Simulation summary

| Crystal | Space group | Case | Method | Remark | Atomic volume [Å³ per atom] | observed |
|---|---|---|---|---|---|---|
| NaLiSO | P3m1 | at 10 GPa | CHGNet 0.3.0 (machine-learned potential) | - | 13.1 | - |
| HfZrN2 | P-6m2 | +0.5% uniaxial strain along [1-100] | optB86b-vdW | - | 11.8 | - |
| Ir-Ni compound Ir₁₁Ni | P6̄m2 | - | PET-OMat-S (machine-learned potential) | - | 14.3 | - |
| zinc tin oxide ZnSnO₂ | P4/nmm | - | DFT (LDA) | - | 16.1 | - |
| Ga4TeSe2S | Cm | - | rev-vdW-DF2 | - | 24.1 | - |
| barium gold indium arsenide BaAuInAs₂ | P3m1 | -3% uniaxial strain along [0001] | rev-vdW-DF2 | - | 27.5 | - |
| hafnium zirconium oxide Hf₄ZrO₁₀ | C2/m | at 2.5 GPa | WC | - | 10.6 | - |
| Zr-Ni-Al compound ZrNiAl | P6̄2m | -1.5% biaxial strain in the (0001) plane | DFT (PBEsol) | - | 15.5 | - |
| GaTe | R3m | - | PBE+D3(BJ) | - | 29.8 | GaTe (C2/m): volume = 29.94 Å³/atom (diffraction) |
| aluminum trifluoride | Pm3̄m | - | PET-OMAD-S (machine-learned potential) | - | 11.8 | AlF3 (R-3c): volume = 10.92 Å³/atom (diffraction) |
| Sc₂GeSb₂Se₇ | P3̄m1 | +0.75% biaxial strain in the (0001) plane | rev-vdW-DF2 | - | 25.5 | - |
| scandium orthoaluminate | I4/mcm | - | DFT (PBE) | - | 9.6 | ScAlO3 (Pnma): volume = 9.30 Å³/atom (diffraction) |
| altaite (lead(II) telluride) | - | - | GFN1-xTB (tight binding) | - | 30.2 | volume = 33.60 Å³/atom (diffraction) |
| barium strontium zirconium oxide BaSrZr₂O₆ | Amm2 | - | DFT (r2SCAN) | doubtful: this method may have relaxed the cell to another structure than the given one | 14.6 | - |
| MoCSi | I4mm | - | PET-OMAD-S (machine-learned potential) | - | 11.6 | - |
| NaMgHBr₂ | Pmmm | at 5 GPa | DFT (PBE) | - | 19.1 | - |